Calculated properties

r2SCAN meta-GGA run on tetragonal SrCa2H4Te (P4mm, No. 99) finished: formation energy = -0.97 eV per atom
r2SCAN meta-GGA run on K3Nb(O2)4 (I-42m) finished: formation energy = -1.54 eV per atom
r2SCAN+rVV10 run on SiAs2 (P-3m1) finished: formation energy = 0.08 eV per atom [experiment: SiAs2 (Pbam): formation enthalpy -11.1 kJ/mol (298 K, direct synthesis drop calorimetry)]
r2SCAN meta-GGA run on hexagonal Au7P10I (P-62m, No. 189) finished: modulus of rigidity = 40 GPa, Young's modulus of elasticity = 105 GPa
r2SCAN meta-GGA run on TiNiSi-type LaPtSn (Pnma) finished: formation energy = -1.15 eV per atom
r2SCAN+rVV10 run on rhombohedral NiTcCl6 (R-3, No. 148) finished: density ρ = 3.76 g cm⁻³, decomposition energy ΔEd (compound minus competing phases) = 43 meV/atom, cohesion energy = 3.46 eV per atom
DFT (PBEsol) run on monoclinic AcNpO4 (P21/c, No. 14) finished: mean atomic volume = 15.3 Å³/atom
DFT (PBEsol) run on tetragonal Na2BeC4 (I-42d, No. 122) finished: calculated electronic band gap = 4.02 eV
r2SCAN meta-GGA run on tetragonal Th2O2NH (P-4m2, No. 115) finished: density ρ = 9.65 g cm⁻³, decomposition energy ΔEd (compound minus competing phases) = -36 meV/atom, cohesion energy = 6.90 eV per atom
HSE06 hybrid DFT run on HgHfF6 (P42/mcm) finished: magnetic moment per atom = 0.00 Bohr magnetons per atom
DFT (PBE) run on KLuHf2O6 (Pmn21) finished: density ρ = 8.38 g cm⁻³, cohesion energy = 6.84 eV per atom
r2SCAN meta-GGA run on cubic Li2AgIn (F-43m, No. 216) finished: modulus of rigidity = 21 GPa, Young's modulus of elasticity = 55 GPa